{"formula": "orthorhombic cobalt diarsenide (CoAs₂)", "sg": "Pnnm", "xc": "r²SCAN", "volume [Å³/atom]": 15, "lab value": "CoAs2 (P21/c): volume 15.42 Å³/atom (diffraction)"}
{"formula": "monoclinic Bi₂CrS₄", "sg": "C2/m", "xc": "r²SCAN+rVV10", "net moment [μB/atom]": 0.0}
{"formula": "cubic BiPt₃O₄", "sg": "Pm3̄n", "xc": "r²SCAN", "density [g/cm³]": 13.64, "cohesive energy [eV/atom]": 4.29, "states at Fermi level [per eV per atom]": 0.431}
{"formula": "tetragonal Mo₇ReSi₁₆", "sg": "P4/mmm", "xc": "PBEsol", "energy of formation [eV/atom]": -0.6}
{"formula": "orthorhombic NbV₂O₆", "sg": "Pca2₁", "xc": "r²SCAN+U", "volume [Å³/atom]": 11}
{"formula": "monoclinic SrLaCrRuO₆", "sg": "P2₁", "xc": "r²SCAN", "largest altermagnetic splitting [eV]": 0.09, "mean altermagnetic splitting [eV]": 0.015, "lead of the best altermagnetic order over the best other [meV per magnetic atom]": 25.9}
{"formula": "orthorhombic Re₂RuZn₂P₃", "sg": "Pnma", "xc": "r²SCAN+rVV10", "volume [Å³/atom]": 14}
{"formula": "triclinic V₄WO₉", "sg": "P1̄", "xc": "r²SCAN+U", "net moment [μB/atom]": 0.1}
{"formula": "Cs2CuSbCl6", "sg": "Fm-3m", "xc": "HSEsol", "energy of formation [eV/atom]": -1.4}
{"formula": "orthorhombic Mn₉CoGe₄(112)", "sg": "I222", "xc": "r²SCAN", "surface energy [J/m2]": 1.3}
{"formula": "Ca3Sc", "sg": "P4/mmm", "xc": "r²SCAN", "net moment [μB/atom]": 0.0}
{"formula": "orthorhombic K₂TiO₂Te", "sg": "Cmcm", "xc": "HSE06", "theoretical least direct gap [eV]": 2.91}